| Crystal | Space group | Case | Theory | Remark | Result | observed |
|---|---|---|---|---|---|---|
| rhombohedral bismuth ferrite | R3c | -0.5% biaxial strain in the (0001) plane | PET-OMat-S (machine-learned potential) | not the ground state | energy relative to the unstrained cell 0.591 meV/atom; mean in-plane stress, positive in tension -1.467 GPa | - |
| LaRu3Si2 | P6/mmm | - | GGA-PBE | - | volume 17.0 Å³/atom | LaRu3Si2 (P63/m): volume 16.55 Å³/atom (diffraction) |
| La2ScGaO6 | P-6m2 | - | GGA-PBE | - | formation energy -3.01 eV/atom | - |
| spinel manganese gallate | - | - | WC | not the ground state | mean electron effective mass 0.16 m_e | - |
| CsCl-type cobalt aluminide | - | - | r2SCAN+rVV10 | without LO-TO splitting | highest zone-center phonon frequency 355 cm-1 | - |
| monoclinic Pt3Cd3SnSb | Pm | -2% biaxial strain in the (100) plane | GGA-PBE | - | volume 21.0 Å³/atom | - |
| monoclinic Zn3Sb2O8 | C2/c | - | GGA-PBE | - | volume 15.9 Å³/atom | - |
| monoclinic GeSiO4 | C2 | - | GGA-PBE | - | volume 16.1 Å³/atom | - |